Simulation summary

In experiments on unstrained FeSi2 (P4/mmm), the volume is 12.47 Å³/atom (diffraction). Calculations on γ-FeSi2 (+1% (111) biaxial strain) with MACE-MPA-0 (machine-learned potential) yield a volume of 13 Å³/atom.

With r2SCAN meta-GGA, we obtain for Li2LuYSe4 (space group P2/m, #10) (remark: without LO-TO splitting) a highest zone-center phonon of 266 cm-1.

With PET-MAD-S 1.6 (machine-learned potential), we obtain for Hg4S2SeTe (space group I-42m, #121) a lowest optical phonon at the zone centre (negative if imaginary) of 25.80 cm⁻¹.

With HSE06 hybrid DFT, we obtain for Sc3Sn (space group P6_3/mmc, #194) (using the Ti3Sn cell parameters) a lowest optical phonon at the zone centre (negative if imaginary) of -68.13 cm⁻¹.

Calculations on PtPbSbO6 (space group P312, #149) with DFT (PBEsol) yield a bulk modulus of 95 GPa.

With DFT (PBEsol), we obtain for SrCaY2Au4Zn4 (space group C2/m, #12) (remark: without LO-TO splitting) a highest zone-center phonon of 192 cm-1.

Calculations on CsC2O2 (space group C2/m, #12) with MS1 yield a volume of 20 Å³/atom.

With r2SCAN meta-GGA, we obtain for Ni5AuSn6 (space group R-3, #148) (-1.5% (0001) biaxial strain) (remark: without LO-TO splitting) a highest zone-center phonon of 247 cm-1.